DFT results

We ran DFT (LDA) on a selenium-on-nitrogen substitution (Se_N) in InTi2N (P63/mmc) (1 out of 8) and found that its density of states within about 0.4 eV of the Fermi level is 0.594 states/eV per atom.

When HgCd2Mg2SeTe4 (Cm) is calculated with hybrid DFT (HSE06), the density is 5.298 g/cm³, the mean distance to the nearest neighbour is 2.733 Å, the lattice constant a is 23.67 Å, the lattice constant b is 4.565 Å, the lattice constant c is 6.405 Å and the β of the conventional cell is 105.6 °.

When the (110) surface of Ti3CN2 (Cmcm) (8.0 Å film) is calculated with rVV10, the work function is 3.91 eV.

We ran hybrid DFT (HSE06) on a germanium-on-silicon substitution (Ge_Si) (next to 2 Hf, 2 Mo and 2 Pt) in Pt4MoHfSi6 (Pm) (1 out of 12) and found that its substitution energy is 0.46 eV.

When an atomically thin sheet of CuC4N2H4Cl2 (C2/m) (3-layer) is calculated with r2SCAN+D3(BJ)-ATM, the hole mass (harmonic mean over directions) is 1.536 m_e and the largest spin moment on one atom is 0.610 μB.

When the PtFe2Ta (100) surface (I-4m2) (3.7-Å-thick slab) is calculated with hybrid DFT (HSE06) (remark: doubtful: it includes the strain energy of another functional's geometry), the surface energy is 2.51 J/m².

When a neutral Y-on-Pt antisite in YRhPt2 (P4/mmm) (32-atom cell, from the pure elements) is calculated with DFT (r2SCAN), the formation energy is 0.05 eV.

We ran vdW-DF2 on a platinum-on-gold substitution (Pt_Au) (6-fold site) in In2ZnAu7Sb2 (Fmmm) (1 out of 14) (remark: doubtful: it includes the strain energy of another functional's geometry) and found that its substitution energy is -0.72 eV.

We ran DFT (r2SCAN) on P substituting for In in InNbO4 (P2/c) (1 in 4) and found that its theoretical widest gap near the Fermi level is 1.810 eV and its theoretical gap between filled and empty levels is 1.810 eV.

When the Cu4Hf3Si2 (10-10) surface (P-62m) (16.2-Å-thick slab) is calculated with MACE-MPA-0 (machine-learned potential), the surface energy is 2.10 J/m².

When a neutral germanium-on-hafnium antisite (Ge_Hf) in TiHfGe (I4/mmm) (30-atom host supercell) is calculated with hybrid DFT (HSE06), the density of states within about 0.4 eV of the Fermi level is 0.599 states/eV per atom.

When Nb3Ta10 (P-1) is calculated with PET-OMat-S (machine-learned potential), the lowest optical phonon at the zone centre (negative if imaginary) is 67.99 cm⁻¹.

When SnCoRuMn (F-43m) is calculated with N12 (remark: doubtful: it includes the strain energy of another functional's geometry), the formation energy is -0.18 eV per atom.

We ran DFT (PBEsol) on a neutral vacancy on the niobium sublattice (V_Nb) in PtNbB (Cmcm) (30-atom host supercell) and found that its density of states within about 0.4 eV of the Fermi level is 0.470 states/eV per atom.

When MnLaF5 (C2/c) is calculated with PBEsol+DMFT (remark: not the ground state), the largest lasting moment of a d shell in the paramagnet is 4.913 μB and the largest instantaneous moment of a d shell is 4.922 μB.

When a zinc-on-gallium substitution (Zn_Ga) in GaAg2GeTe4 (I-4) (1 out of 4) is calculated with DFT (r2SCAN), the substitution energy is -0.42 eV.

We ran hybrid DFT (HSE06) on ZrGe3 (Cmcm) and found that its theoretical band gap is 0.00 eV.

When the K3Sb2 (110) surface (C2/c) (19.3-Å-thick slab) is calculated with DFT (r2SCAN), the density of states within about 0.2 eV of the Fermi level is 0.492 states/eV per atom.

Measurements on Cu2GeSe3 (Cc) find a formation enthalpy of -173.9 kJ/mol (powder, 298 K, EMF with a solid Cu+ electrolyte). When Cu2GeSe3 (Cmc21) is calculated with hybrid DFT (HSE06), the formation energy is -0.35 eV per atom.

We ran DFT (PBEsol) on a neutral hydrogen interstitial (H_i) in RuK2F2Cl4 (C2/m) (36-atom host supercell) (remark: doubtful) and found that its theoretical widest gap near the Fermi level is 0.832 eV.

When Bi4Mg2CaSrCs4 (I-42m) is calculated with DFT (PBEsol), the mean electron effective mass is 0.11 electron masses.

We ran PET-OMat-S (machine-learned potential) on Al2Nb4CN (P-3m1) and found that its bulk modulus is 164 GPa.

We ran OFR2 on a neutral calcium-on-scandium antisite (Ca_Sc) (site 1 of 2) in Sc4CaSe5 (C2/m) (30-atom simulation cell, with respect to the elemental phases) (remark: doubtful: it includes the strain energy of another functional's geometry) and found that its formation energy is -0.59 eV.

We ran PET-OMat-S (machine-learned potential) on V6PdPtGe4 (Pm) and found that its shear modulus (Hill average) is 50.56 GPa, its Young's modulus (Hill average) is 137.3 GPa, its highest zone-centre vibration of the computed cell is 316.8 cm⁻¹, its Poisson's ratio (Hill average) is 0.358, its longitudinal speed of sound in a polycrystal is 5.145 km/s and its transverse speed of sound in a polycrystal is 2.418 km/s.

When a silicon-on-indium substitution (Si_In) in In2Sc6O (Fm-3m) (1 out of 8) is calculated with DFT (r2SCAN), the density of states within about 0.4 eV of the Fermi level is 1.012 states/eV per atom.

When a lead-on-molybdenum substitution (Pb_Mo) (next to 2 Cu, 8 Mo and 4 Ru) in CuRuMo2 (P4mm) (1 out of 16) is calculated with DFT (r2SCAN), the density of states within about 0.4 eV of the Fermi level is 0.888 states/eV per atom.

We ran MS-B86bl on Ag3Au (C2/m) and found that its density of states within about 0.4 eV of the Fermi level is 0.265 states/eV per atom.

We ran N12 on a neutral Li interstitial in CuMnFe4O8 (F-43m) (28-atom cell) and found that its largest spin moment on one atom is 4.017 μB.

When a neutral vacancy on the silicon sublattice (V_Si) (site 1 of 7) in SiGe (P1) (28-atom supercell, Ge-rich conditions) is calculated with SevenNet-l3i5 (machine-learned potential) (remark: doubtful: a label or description may not fit the structure that was computed), the formation energy is 1.85 eV.

We ran DFT (PBEsol) on Zr substituting for Ga in wurtzite GaN (P63mc) (1 in 18) and found that its substitution energy is 0.14 eV.

When undoped TiCaO3 (Pnma) is measured, the band gap is 3.5 eV (powder). We ran r2SCANh on a sulfur-on-oxygen substitution (S_O) (4-fold site) in TiCaO3 (Imma) (1 out of 24) and found that its theoretical widest gap near the Fermi level is 2.918 eV and its theoretical gap between filled and empty levels is 2.918 eV.

When a (100)-oriented film of Ga2Ta4C (around 7 Å in thickness, indices relative to the ordered structure's axes, outermost Ta exchanged for Nb) is calculated with DFT (r2SCAN), the work function is 4.25 eV.